DFT results

| crystal | space group | system | functional | remark | result | observed |
|---|---|---|---|---|---|---|
| Zr$_{2}$TaNb$_{2}$N$_{5}$ (zirconium tantalum niobium nitride) | Imm2 | - | SCAN | - | density of states within about 0.4 eV of the Fermi level 0.374 states/eV per atom | - |
| ZnTe | F-43m | - | PBE | - | lattice constant a 6.179 Å; density 5.433 g/cm³; mean distance to the nearest neighbour 2.676 Å; shortest distance between two atoms 2.676 Å | a = 6.104 Å (300 K), density 5.64 g/cm³ (300 K) |
| β-silicon nitride (0001) | - | 4.4 Å slab | r2SCAN | - | ionization energy 5.99 eV | - |
| Sn$_{2}$GeSe$_{6}$ | P$\bar{3}$1m | sheet, 2-layer | r²SCAN+D3(BJ) | - | cleavage energy 0.30 J/m2 | - |
| W$_{3}$MoSe$_{4}$Te$_{4}$ | Pm | neutral antisite W on the Te sublattice ($\mathrm{W_{Te}}$) (site 4 of 4), 24-atom supercell | PBEsol0 | - | calculated widest gap near the Fermi level 0.910 eV; calculated gap between filled and empty levels 0.910 eV | - |
| ordered MgS$_{0.5}$Se$_{0.5}$ | C2/m | neutral vacant Se site ($\mathrm{Va_{Se}}$), in-plane biaxial strain of -2.4%, (11$\bar{2}$0) orientation (pseudocubic {110}), 72-atom simulation cell, elemental phases as reference | PBEsol | - | defect formation energy 3.59 eV | - |
| MoAl$_{12}$ intermetallic | Im$\bar{3}$ | (001) slab, 11.3 Å slab | CHGNet 0.3.0 (machine-learned potential) | - | surface energy 0.60 J/m2 | - |
| fcc palladium | - | Co substitutional ($\mathrm{Co_{Pd}}$), 1/27 substitution | PBEsol | doubtful | net spin moment of the cell 7.433 μB | - |
| Nb2O5 | Pmmn | (010) surface, 6.4 Å film | PBE | - | electron affinity 3.93 eV | Nb2O5 (phase not stated): electron affinity 4.33 eV |
| WVS2Se2 | P3m1 | P substituting for S (next to 3 V), 25% P | r2SCAN | - | density of states within about 0.4 eV of the Fermi level 0.270 states/eV per atom; spin polarisation near the Fermi level -15.80 %; net spin moment of the cell 0.963 μB; largest spin moment on one atom 0.993 μB | - |
| MgAgAs-type YAuPb (110) | - | 9.5 Å slab | r2SCAN | doubtful: it includes the strain energy of another functional's geometry | surface energy 1.15 J/m2 | - |
| ThOS | P4/nmm | (100) surface, 3.9 Å film | HSE06 | - | ionization energy 7.19 eV | - |
| fcc nickel | - | - | LDA | - | density of states within about 0.2 eV of the Fermi level 1.705 states/eV per atom; mean Fermi velocity 2.804 10⁵ m/s; spin polarisation near the Fermi level -80.26 %; largest spin moment on one atom 0.645 μB | ordered moment 0.62 μB (for Ni, neutron scattering) |
| Sn$_{2}$GeSeTe$_{2}$ (11$\bar{2}$0) | P3m1 | 6.4 Å slab | PBEsol | - | mean distance to the nearest neighbour 2.712 Å; distance between the film's outermost nuclei 4.323 Å; shortest distance between two atoms 2.560 Å | - |
| Heusler LuCu2In | Fm-3m | (110) surface, 9.3 Å film | PBE | - | mean distance to the nearest neighbour 2.801 Å; distance between the film's outermost nuclei 7.274 Å; shortest distance between two atoms 2.773 Å | - |
| pyrite-type osmium diselenide (001) | - | 8.9 Å slab | PW91 | doubtful: it includes the strain energy of another functional's geometry | surface energy 1.17 J/m2 | - |